According to HSE06 hybrid DFT, HfSn2PtS8 (C2/m) (+1.5% biaxial strain in the (100) plane) has a calculated direct gap E_g,dir of 1.759 eV, a total energy per atom referenced to zero strain of 2.255 meV/atom and an average in-plane stress (tensile positive) of 1.022 GPa. At the TASK level, trigonal HfPtS4 (P-3m1) ((0001) in-plane biaxial strain of -2%) shows a calculated direct gap E_g,dir of 2.039 eV. At the r2SCAN meta-GGA level, monoclinic ordered GaP0.5Sb0.5 (Cm) shows a calculated direct gap E_g,dir of 0.724 eV. According to DFT (PBEsol), cubic TiOsIrAl (F-43m) (remark: doubtful: the gap is so narrow that the bands may be crossed or inverted) has a calculated direct gap E_g,dir of 0.589 eV. According to HSE06 hybrid DFT, TaNb3N4O4 (Cm) has a calculated direct gap E_g,dir of 3.126 eV. At the r2SCAN meta-GGA level, rhombohedral thallium indium sulfide (R3m) shows a calculated direct gap E_g,dir of 1.710 eV. As measured, TlInS2 (monoclinic layered, C2/c) has a smallest direct gap of 2.28 eV (300 K, optical measurements). According to HLE17, FeSi2 (P42/mnm) (on the lattice of FeGe2) (remark: doubtful: the gap is so narrow that the bands may be crossed or inverted) has a calculated direct gap E_g,dir of 0.961 eV. Measurements on unstrained FeSi2 (β, Cmce) find a smallest direct gap of 0.87 eV (298 K, optical measurements). At the HSE06 hybrid DFT level, trigonal TiSiC2 (P3m1) shows a calculated direct gap E_g,dir of 1.744 eV. According to DFT (PBEsol), rhombohedral In5Ga2P5As2 (R3m) ((0001) in-plane biaxial strain of +1.5%) (remark: doubtful: the gap is so narrow that the bands may be crossed or inverted) has a calculated direct gap E_g,dir of 0.120 eV. At the HSE06 hybrid DFT level, tetragonal AgCuCdSiSe4 (I-4) (under uniaxial strain of +3.6% in the [110] direction) shows a calculated direct gap E_g,dir of 1.227 eV, a total energy per atom referenced to zero strain of 5.744 meV/atom and a σ (uniaxial, tension positive) of 2.110 GPa. At the HSE06 hybrid DFT level, rhombohedral CdInPSe (R3m) (under uniaxial strain of -1.5% in the [0001] direction) shows a calculated direct gap E_g,dir of 1.330 eV. According to HSE06+D3(BJ), triclinic C5H3ClN2O2 (P1) (pressure: 6 GPa) has a calculated direct gap E_g,dir of 3.547 eV. According to DD-RSH-CAM, orthorhombic FrCs3Br4 (Cmmm) has a calculated direct gap E_g,dir of 7.456 eV. At the DFT (PBEsol) level, zinc-blende beryllium selenide (F-43m) (shear strain of +3% between the [001] and [110] directions) shows a calculated direct gap E_g,dir of 4.045 eV. Measurements on unstrained BeSe (zincblende, F-43m) find a smallest direct gap of 5.5 eV (direct gap at zone centre). According to DD-PBE0, monoclinic SnWMoS6 (Cm) (under uniaxial strain of +1% in the [010] direction) has a calculated direct gap E_g,dir of 0.792 eV. At the HISS level, In2GaAsSb2 (P-4m2) (at 2 GPa) shows a calculated direct gap E_g,dir of 0.766 eV. At the HSE06 hybrid DFT level, Cs3NaAuI2Cl (Pm) shows a calculated direct gap E_g,dir of 3.915 eV. At the M05-2X level, trigonal ordered Si0.5Ge0.5 (P3m1) ((0001) in-plane biaxial strain of +4.5%) shows a calculated direct gap E_g,dir of 1.978 eV. At the HSE06 hybrid DFT level, CaIn2S4 (Cccm) (on the lattice of CaGa2S4) shows a calculated direct gap E_g,dir of 3.191 eV. In the lab, unstrained CaIn2S4 (Fd-3m) shows a band gap of 1.98 eV. According to HISS+SOC, orthorhombic Ga6AlAsSb6 (Imm2) (+1% [100] uniaxial strain, lateral dimensions fixed) has a calculated direct gap E_g,dir of 1.124 eV, a total energy per atom referenced to zero strain of 1.041 meV/atom and a σ (uniaxial, tension positive) of 1.198 GPa. At the WC level, tetragonal Cs2ZnCl2Br2 (I4/mmm) shows a calculated direct gap E_g,dir of 2.994 eV. At the r2SCAN-L level, monoclinic AgInSO5 (C2/c) shows a calculated direct gap E_g,dir of 1.977 eV. At the r2SCANh level, trigonal ordered AlP0.5As0.5 (P3m1) ((0001) in-plane biaxial strain of -2.4%) shows a calculated direct gap E_g,dir of 3.368 eV, a total energy per atom referenced to zero strain of 15.66 meV/atom and an average in-plane stress (tensile positive) of -5.024 GPa. At the HSE06 hybrid DFT level, tetragonal Al4NPAs2 (P-42m) ((001) in-plane biaxial strain of +2%) shows a calculated direct gap E_g,dir of 0.819 eV, a total energy per atom referenced to zero strain of 6.868 meV/atom and an average in-plane stress (tensile positive) of 2.929 GPa.